Compound, Symmetry, Case, Theory, Remark, Result, expt.
CoSBr, Pmmn, "sheet, N = 2 layers", WC+SOC, -, electron work function 5.67 eV, -
Cs2SnBr2I4, Imm2, -, PBEsol, -, cell volume per atom 40.9 Å3/atom, -
SnSi3Ge4, Amm2, at a (001) biaxial strain of -2%, GFN1-xTB (tight binding), -, calculated energy of the lowest unoccupied state relative to the highest occupied state 0.000 eV, -
epsilon-Ag3Sn, Pmmn, "(100) surface plane, 7.3 Å thin film", PBE+D3, -, electron work function 4.41 eV, -
TiSn2S3Se3, P3m1, "bismuth-for-tin substitution (site 2 of 2), substituted fraction x = 1/8", PBE+D3(BJ), -, calculated energy of the lowest unoccupied state relative to the highest occupied state 0.000 eV, -
MnNi3Al2, P4/mmm, "iron-for-nickel substitution (next to 8 Al), substituted fraction x = 1/12", PBEsol, -, ΔE_sub 0.63 eV, -
L12 Ni3Fe, -, -, PBEsol, -, cell volume per atom 10.6 Å3/atom, volume 11.14 Å³/atom (diffraction)
VPtSi, F-43m, "(110) surface plane, 8.2 Å thin film", RPBE, -, magnetization M 0.33 μ_B/atom, -
L12 Pt3Zn, Pm-3m, "(111) surface, 4.5 Å film", PBEsol, -, electron work function 5.37 eV, -
LaPtIn, P-62m, -, PBE, -, a-axis length 7.763 angstrom; lattice parameter c 4.198 angstrom; crystal density 10.20 g cm⁻³; average nearest-neighbor distance ⟨d_NN⟩ 2.975 angstrom; minimum atomic pair distance r_min 2.843 angstrom, "a = 7.699, c = 4.133 Å (hexagonal ZrNiAl-type, 300 K, powder XRD)"
TaWMo2, Fm-3m, "neutral molybdenum on the tantalum site, 32-atom supercell", r2SCAN+rVV10, -, electronic DOS in a window of about ±0.4 eV centered on the Fermi energy 0.449 states/eV per atom, -
CuAuSn, I4/mmm, "neutral gold vacancy defect, 30-atom supercell", r2SCAN, -, electronic DOS in a window of about ±0.4 eV centered on the Fermi energy 0.299 states/eV per atom, -
Bi3SbSn4O14, R-3m, -, PBE, doubtful: the cell and its end members may not have kept one structure, ΔE_mix vs. Fd-3m Bi2Sn2O7 and Fd-3m Sb2Sn2O7 -1.099 meV/atom, -
HfSnPt2S8, C2/m, -, PBE+D3(BJ), -, cell volume per atom 20.2 Å3/atom, -
AlB4Sb5, Cm, "sulfur-for-antimony substitution (site 2 of 5), substituted fraction x = 1/15", PBE, -, a-axis length 6.684 angstrom; unit-cell edge length b 3.782 angstrom; lattice parameter c 16.05 angstrom; average distance from the dopant site to its 4 nearest neighbors 2.275 angstrom; ΔV_atom/V_atom -1.327 %, -
MgCd2STe2, Imm2, "Al substituting for Cd (next to 2 S and 2 Te), under +2% of biaxial strain in the (100) plane ({100} on the underlying tetragonal axes), 25% Al", r2SCAN, -, calculated largest E_g near the Fermi energy 0.728 eV; calculated energy of the lowest unoccupied state relative to the highest occupied state 0.000 eV, -